Calculated properties

Within PET-OMat-S (machine-learned potential), orthorhombic MnFe2SiGe [Pmm2] is found to have an average volume per atom of 12.8 A^3/atom. Within r²SCAN, LaPdIn2Si [I4mm] is found to have an average volume per atom of 22.5 A^3/atom. CaMnSb2 [P4/nmm] was studied in r²SCAN, where its average volume per atom equals 26.2 A^3/atom. Within r²SCAN+rVV10, In2CuGeO5 [P3m1] is found to have an average volume per atom of 12.2 A^3/atom. monoclinic Li2CdTe2 (lithium cadmium telluride) [P21/m] (under an applied pressure of 1.5 GPa) was studied in GGA-PBEsol, where its average volume per atom equals 24.4 A^3/atom. Within PBEsol+D3, cubic perovskite cesium lead bromide is found to have an average volume per atom of 39.5 A^3/atom. In the lab, it shows a volume of 40.45 Å³/atom (diffraction). monoclinic Pb4Zn2Se3Te3 [C2/m] (under an applied pressure of 3 GPa) was studied in GGA-PBEsol, where its average volume per atom equals 25.8 A^3/atom. Al3BNP3 [Cm] (-1% biaxial strain in the (010) plane) was studied in GGA-PBEsol, where its average volume per atom equals 15.3 A^3/atom. Zn2Ga3AlO8 [R-3m] was studied in MACE-MPA-0+D3(BJ) (machine-learned potential), where its average volume per atom equals 10.4 A^3/atom. Within r²SCAN, tetragonal Cu2ZnO4 (copper zinc oxide) [I41/a] (biaxial ε∥ = -1.2%, (001) plane) is found to have an average volume per atom of 9.6 A^3/atom. Within GGA-PBEsol, tetragonal holmium polonide (HoPo) [I4/mmm] (remark: doubtful) is found to have an average volume per atom of 32.1 A^3/atom. Experiment gives HoPo (Fm-3m) a volume of 29.79 Å³/atom (diffraction). Within vdW-DF2, orthorhombic RuOCl2 [Immm] is found to have an average volume per atom of 19.9 A^3/atom.